Simulation summary

When ScGaAl₂N₄ (P3m1, No. 156) (under 6 GPa pressure) is calculated with DFT (r2SCAN) (remark: without LO-TO splitting), the top zone-centre optical mode is 813 cm-1.
We ran PET-OMat-S+D3(BJ) (machine-learned potential) on TlSiS₃ (P3̄1m, No. 162) and found that its average volume per atom is 22.5 Å³/atom.
When SrGaAlTe₄ (P4/nbm, No. 125) (at the lattice parameters of BaGaAlTe₄) is calculated with DFT (r2SCAN), the minimum optical phonon frequency ω_min at the Γ point (imaginary modes negative) is 42.45 cm-1, the orientationally averaged electronic relative permittivity ε_r,∞ is 6.540 and the orientationally averaged refractive index in the long-wavelength limit is 2.557.
We ran DFT-PBEsol on rutile-type IrO₂ and found that its near-Fermi-level density of states (DOS, window half-width ≈ 0.2 eV) is 0.475 states/eV per atom, its free-carrier plasma energy averaged over all directions is 3.946 eV, its ab-plane unscreened plasma frequency is 4.243 eV, its Drude plasma energy ħω_p along the c axis is 3.271 eV, its directionally averaged resistivity–mean free path product is 11.86 10⁻¹⁶ Ω m² and its basal-plane ρλ is 10.69 10⁻¹⁶ Ω m².
We ran PET-OMAD-S+D3(BJ) (machine-learned potential) on Ga₂TeSe (P6̄m2, No. 187) (-2.4% uniaxial deformation along [112̄0]) (remark: without LO-TO splitting) and found that its top zone-centre optical mode is 299 cm-1.
We ran DFT (r2SCAN) on ScAgGa (P6̄m2, No. 187) (+1.5% uniaxial deformation along [11̄00]) and found that its unit cell dimension a is 4.510 Å, its c is 3.182 Å, its calculated density is 6.658 g/cc, its ⟨d_NN⟩ is 2.732 Å, its minimum distance from Ga to its nearest neighbors is 2.585 Å and its first-shell Ga bond distance (max.) is 2.605 Å.
When zinc-blende InSb (F-43m) is calculated with HISS, the theoretical lowest direct band-gap energy E_dir is 0.754 eV. When it is measured, the band gap is 0.17 eV (298 K, direct).
When Li₂H₄O₂BrI (Pmm2, No. 25) (-0.5% uniaxial deformation along [001]) is calculated with DFT (r2SCAN), the strain energy is 0.033 meV/atom and the tension-positive uniaxial stress is -0.151 GPa.
We ran rVV10 on 2H-MoTe2 (P63/mmc) (-0.5% uniaxial strain along [1-100]) and found that its average volume per atom is 26.5 Å³/atom. Measurements on unstrained MoTe2 (P63/mmc) find a volume of 24.96 Å³/atom (diffraction).
When Ge₃SeTe₂ (P3m1, No. 156) (+2.4% (0001) biaxial strain) is calculated with TASK, the theoretical lowest direct band-gap energy E_dir is 0.937 eV.
We ran r²SCAN+D3(BJ)-ATM on Sr₅Ca₃N₄Se (Cm, No. 8) and found that its formation energy is -1.00 eV per atom.
We ran hybrid DFT (HSE06) on AlB₄N₅ (R3m, No. 160) (under 5 GPa pressure) and found that its theoretical energy gap is 4.19 eV.
We ran hybrid DFT (HSE06) on RbZnSb (P6̄m2, No. 187) (at the lattice parameters of KZnSb) and found that its theoretical energy gap is 1.19 eV.
We ran TM on Bi₂AlGaO₆ (Cm, No. 8) (remark: doubtful: the cell isn't fully relaxed) and found that its average volume per atom is 12.2 Å³/atom.
We ran DFT (r2SCAN) on cubic BP (-2% uniaxial deformation along [110]) and found that its static relative permittivity is 8.9. Experimentally, unstrained BP (zincblende, F-43m) has a static permittivity of 11 (300 K).
We ran r²SCAN+rVV10 on PtTe (R3̄m, No. 166) (+1.6% (0001) biaxial strain, out-of-plane dimension fixed) and found that its theoretical energy gap is 0.00 eV. In experiments on unstrained PtTe (R-3m), the band gap is 0 eV (a metal, no gap).
We ran r²SCAN+rVV10 on Li4CuNCl2 (Immm) and found that its theoretical lowest direct band-gap energy E_dir is 1.418 eV.
When SnSiO₄ (Cmmm, No. 65) is calculated with DFT (r2SCAN), the Θ_D (elastic) is 755.7 K.
We ran DFT-PBEsol on zinc-blende GaSb (F4̄3m, No. 216) ([110], [001] shear strain component = +4.5%) and found that its minimum optical phonon frequency ω_min at the Γ point (imaginary modes negative) is 214.2 cm-1.
We ran DFT (r2SCAN) on Ca2MgAsSb (Cmc21) (remark: without LO-TO splitting) and found that its top zone-centre optical mode is 282 cm-1.
When PtSe (P4₂/mmc, No. 131) is calculated with DFT-PBEsol (remark: without LO-TO splitting), the top zone-centre optical mode is 284 cm-1.
We ran PET-OMat-S (machine-learned potential) on Y₆Co₄NiPd (I4/mmm, No. 139) and found that its minimum optical phonon frequency ω_min at the Γ point (imaginary modes negative) is 64.77 cm-1.
We ran DFT (LDA) on SrPdAuSiGe (C2, No. 5) and found that its average volume per atom is 19.0 Å³/atom.
We ran HISS on In₃AlN₃Sb (P3m1, No. 156) (remark: without LO-TO splitting) and found that its top zone-centre optical mode is 733 cm-1.